When Zr₇O₁₁N₂ [P1, No. 1] is calculated with r2SCAN+rVV10, the magnetization M is 0.0 μB/atom. When the (112̄0) surface plane of NiAs-type MgTe is calculated with r2SCAN+rVV10, the surface energy per unit area is 0.6 J m⁻². When BaPt₃Ag₂ [P6/mmm, No. 191] is calculated with r2SCAN meta-GGA, the E_f is -0.5 eV/atom. We ran r2SCAN+rVV10 on ZrMo₂O₈ [C2/m, No. 12] and found that its volume per atom is 14 Å³ per atom. Measurements on ZrMo2O8 (C2/c) find a volume of 13.00 Å³/atom (diffraction). We ran r2SCAN meta-GGA on Sc₃₅FeSb₁₈P₁₈ [P3m1, No. 156] and found that its density ρ is 4.62 g cm⁻³, its decomposition energy (negative if stable) is 44 meV per atom, its E_coh is 4.84 eV/atom and its N(EF) is 0.29 per eV per atom. When the Clᵢ defect in La₂NiGa [P2₁/m, No. 11] is calculated with r2SCAN meta-GGA, the binding energy (BE) of one additional Cl atom is 2.00 eV, the relaxation volume Ω_rel of an interstitial chlorine atom is 23.6 Å³ and the Cl-induced change in net cell magnetic moment (one atom added) is 0.89 μ_B. When La₆IrO₁₂ [R3̄, No. 148] is calculated with r2SCAN+rVV10, the maximum local magnetic moment is 1.22 μ_B, the net magnetization is 0.00 T and the magnetic energy difference ΔE = E_other − EFM (lowest-energy other order) is -1 meV per magnetic atom. We ran r2SCAN meta-GGA on the (011̄3) surface plane of Hf₂NbMn₈Al [P3m1, No. 156] and found that its surface energy per unit area is 2.1 J m⁻². When SrCu₂S₂ [I4₁/amd, No. 141] is calculated with r2SCAN meta-GGA, the volume per atom is 22 Å³ per atom. We ran r2SCAN meta-GGA on the (112) surface plane of TaMo₂ [I4/mmm, No. 139] and found that its surface energy per unit area is 3.4 J m⁻². We ran DFT (PBEsol) on Sc₅Ge₂Te₂ [Cmce, No. 64] and found that its volume per atom is 21 Å³ per atom. We ran r2SCAN+rVV10 on CdZn2Te3 [Cc] and found that its E_f is -0.5 eV/atom. When the (001) surface plane of NdCoAsH [P4/nmm, No. 129] is calculated with r2SCAN meta-GGA, the surface energy per unit area is 1.2 J m⁻². When Rb₂SiS₃ [C2/m, No. 12] is calculated with r2SCAN meta-GGA, the m*_DOS,e is 1.15 m_0, the hole DOS mass is 5.46 m_0, the minimum energy separation to the next conduction band for states near the CBM is 0.78 eV, the electron effective mass in the lightest direction is 0.69 m_0, the m*e along the heaviest axis is 2.79 m_0 and the splitting between the spin-up and spin-down conduction band minima is 0.00 eV. We ran HSE06 hybrid DFT on As₂Te₂S [R3̄m, No. 166] and found that its computed band gap is 1.0 eV. When MgCd₂Te₃ [Cc, No. 9] is calculated with a fit to the RPA's screening (on r2SCAN's bands), the inverse screening length is 1.11 Å⁻¹. We ran r2SCAN+rVV10 on AgZn2BO4 [I-42m] and found that its E_f is -1.7 eV/atom. When Co₃Al₂Si [P3̄m1, No. 164] is calculated with r2SCAN meta-GGA, the maximum local magnetic moment is 0.66 μ_B, the net magnetization is 0.26 T, the abs((N_↑ − N_↓)/(N_↑ + N_↓)) at EF is 55 % and the magnetic energy difference ΔE = E_other − EFM (lowest-energy other order) is 8 meV per magnetic atom. When the (103) surface plane of PtAu₂ [I4/mmm, No. 139] is calculated with the study of adsorption in HSE06 (starting from r2SCAN's structures), the ΔE_H* (HSE06) is -0.581 eV, the adsorption energy E_ads of CO calculated with the HSE06 hybrid functional is -1.72 eV and the atomic hydrogen adsorption energy minus CO adsorption energy with the HSE06 hybrid functional is 1.14 eV. We ran r2SCAN meta-GGA on antiperovskite Tb₃AlC and found that its incompressibility is 81 GPa. We ran r2SCAN meta-GGA on Zr₇Rh₃ [P6₃mc, No. 186] and found that its magnetization M is 0.0 μB/atom. We ran HSE06, as a correction to r2SCAN+rVV10 on the (010) surface plane of wurtzite-stannite Ag₂HgSnS₄ and found that its IP (HSE06, most stable facet) is 6.01 eV and its E_vac − EC (HSE06) is 4.89 eV. When LaB₆ [Pm3̄m, No. 221] is calculated with r2SCAN meta-GGA, the E_f is -0.6 eV/atom. In the lab, it shows a formation enthalpy of -400 kJ/mol (cubic hexaboride). We ran r2SCAN, against HSE06's band edges on the P_O defect in Zn₂WO₄ [C2/c, No. 15] and found that its depth of the donor charge transition level from the CBM is 1.10 eV, its acceptor ionisation energy (EA − EV) is 0.77 eV, its deepest defect level measured from the nearest band edge is 0.77 eV, its defect-related photoluminescence (PL) peak energy is 0.17 eV and its classical capture barrier height in the configuration coordinate diagram is 0.01 eV.